Cd9Li [Pmmm]
functional: DFT-r2SCAN
remark: without LO-TO splitting
top zone-centre optical mode: 291 1/cm

ZnSnP14 [Pnma], +3% uniaxial strain along [010]
functional: DFT-PBEsol
remark: without LO-TO splitting
top zone-centre optical mode: 456 1/cm

Ag2CuAl6 [Immm]
functional: MACE-MPA-0 (machine-learned potential)
remark: without LO-TO splitting
top zone-centre optical mode: 277 1/cm

C12H12O4 [C2/m]
functional: r2SCAN+D3(BJ)
remark: without LO-TO splitting
top zone-centre optical mode: 3165 1/cm

cubic BaTiO3
functional: r2SCAN+D3(BJ)-ATM
remark: without LO-TO splitting
top zone-centre optical mode: 474 1/cm
experimental value: BaTiO3 (P4mm): highest zone-centre phonon = 515 cm⁻¹ (single crystal, Raman)

rhombohedral S [R-3], at 0.5 GPa
functional: DFT (LDA)
remark: without LO-TO splitting
top zone-centre optical mode: 423 1/cm
experimental value: S (R-3) at ambient pressure: highest zone-centre phonon = 471 cm⁻¹ (183 K, Raman)

Sn3Ge3C2 [R3m]
functional: PET-MAD-S 1.6 (machine-learned potential)
remark: without LO-TO splitting
top zone-centre optical mode: 655 1/cm

Ba4PbBr10 [I4/m]
functional: PET-OMat-S (machine-learned potential)
remark: without LO-TO splitting
top zone-centre optical mode: 116 1/cm

α-La2WO6, -2.25% biaxial strain in the (001) plane
functional: DFT-PBEsol
remark: without LO-TO splitting
top zone-centre optical mode: 885 1/cm

Cr3Sn [Pm-3n]
functional: DFT-PBEsol
remark: without LO-TO splitting
top zone-centre optical mode: 300 1/cm

Zn2Si2P3Bi [C2]
functional: PET-OMat-S (machine-learned potential)
remark: without LO-TO splitting
top zone-centre optical mode: 445 1/cm

K6Na6BiAs3 [Cm]
functional: PET-MAD-S 1.6 (machine-learned potential)
remark: without LO-TO splitting
top zone-centre optical mode: 189 1/cm